Calculations on V substituting for Hf in a sheet of Hf3S4Se2 (1 in 12) with r2SCAN meta-GGA yield a unit-cell parameter a of 6.351 Å, a vertical height h between the lowest and highest atoms of 3.036 Å, an average distance from the dopant site to its 6 nearest neighbors of 2.474 Å and an areal strain based on area per atom of -1.322 %.
With DFT (PBEsol), we obtain for Ba2CaRuO6 [No. 87] (remark: not the ground state) a heat of formation of -2.29 eV per atom.
Calculations on the (11-20) surface of CdHgS2 [R3m] (6.2 Å film) with SCAN (remark: doubtful: it includes the strain energy of another functional's geometry) yield a surface energy γ of 0.38 J/m2.
With r2SCAN meta-GGA, we obtain for the (100) surface of Co3Pt3Ni2 [Immm] (9.1 Å film) a net spin moment of 1.10 Bohr magnetons per atom.
Calculations on a neutral In-on-Ba antisite in BaInP [P4/nmm] (24-atom cell) with r2SCAN meta-GGA yield an average outward movement of the atoms coordinating the defect site of -0.282 Å and a maximum change in position of a host atom of 0.337 Å.
Experimentally, undoped La4Ti3O12 (R-3) has a band gap of 3.9 eV (powder, diffuse reflectance). Calculations on P_O (4-fold site) in La4Ti3O12 [No. 148] (1 in 24) with HSE06 hybrid DFT yield a calculated largest energy gap near the Fermi level of 1.276 eV, a calculated energy gap between occupied and unoccupied states of 1.276 eV, a total magnetic moment per cell of 1 μ_B and a largest on-site spin moment of 0.542 μ_B.
With HSE06 hybrid DFT, we obtain for ScAl3N4 [Amm2] a unit-cell parameter a of 3.171 Å, a cell length b of 6.383 Å and a c-axis length of 9.005 Å.
With HSE06 hybrid DFT, we obtain for P substituting for Se (site 3 of 3) in CdZn2Se3 [Cc] (1 in 18) an energy of substitution of 2.68 eV.
With r2SCAN meta-GGA, we obtain for the (11-20) surface of Al2B2P3As [P3m1] (7.0 Å film) a calculated lowest direct bandgap of 1.474 eV.
With HSE06 hybrid DFT, we obtain for Be3CdZn3S7 [R3m] a calculated largest energy gap near the Fermi level of 2.976 eV and a calculated energy gap between occupied and unoccupied states of 2.976 eV.
Calculations on Sc2Mo2B3 [P-1] with DFT (PBEsol) yield an average DOS within approximately ±0.4 eV of the Fermi level of 0.493 states/eV per atom.
With optB88-vdW, we obtain for Cu_Au (next to 7 Al) in CoAu3Al6 [No. 156] (1 in 12) (remark: doubtful: it includes the strain energy of another functional's geometry) an energy of substitution of 0.47 eV.
Calculations on Ca4SbTe2Br [No. 66] with sX-LDA yield a median optical transition energy of 4.825 eV.
As measured, PbS (Fm-3m) has an electron affinity of 4.6 eV (300 K). With revTPSS, we obtain for the (11-20) facet of PbS (lead sulfide) [No. 194] (12.2 Å film) an E_vac − E_CBM of 3.62 eV.
Calculations on Au2SnBi [P-6m2] with PET-OMAD-S (machine-learned potential) (remark: without LO-TO splitting) yield an ω_max(Γ) of 153 1/cm.
Calculations on the (010) surface of NaAuSe2 [P21/c] (16.7 Å film) with HISS yield a VBM depth below vacuum of 5.67 eV.
With r2SCAN meta-GGA, we obtain for the (11-20) surface of K6AsBi [P-6m2] (8.9 Å film) a VBM depth below vacuum of 2.67 eV.
Calculations on Fe4Zn3 [No. 139] with DFT (PBEsol) yield a bulk modulus of 132 GPa.
Calculations on Au_Cu (next to 4 Ag, 4 Ni and 4 Sn) in Ni3Ag7Cu2Sn4 [No. 6] (1 in 4) with DFT (PBEsol) yield a unit-cell parameter a of 5.634 Å, a cell length b of 4.503 Å, a c-axis length of 10.24 Å, an average distance from the dopant site to its 12 nearest neighbors of 2.866 Å and a relative change in volume per atom of 1.149 %.
Calculations on the (0 0 1) facet of Bi2SO6 [No. 15] (7.8 Å film) with HSE06 hybrid DFT yield a VBM depth below vacuum of 7.06 eV.
Calculations on HfZr3Ta2W2Si4 [Pm] with TM yield a calculated bandgap energy of 0.00 eV.
Calculations on Ti2InN [No. 166] with r2SCAN meta-GGA yield an average DOS within approximately ±0.2 eV of the Fermi level of 0.597 states/eV per atom and a ⟨v_F⟩ of 2.637 10⁵ m/s.
With r2SCAN meta-GGA, we obtain for V_Co^{×} (site 4 of 4) in Hf3Co8Cu [No. 160] (36-atom cell, from the pure elements) (remark: doubtful) a formation enthalpy of 1.63 eV.
Experiment gives bulk TiSi (Pnma) a band gap of 0 eV (metallic, no gap). Calculations on the (0 1 0) facet of TiSi (titanium monosilicide) [No. 65] (6.2 Å film) with r²SCAN+rVV10 yield a calculated bandgap energy of 0.00 eV.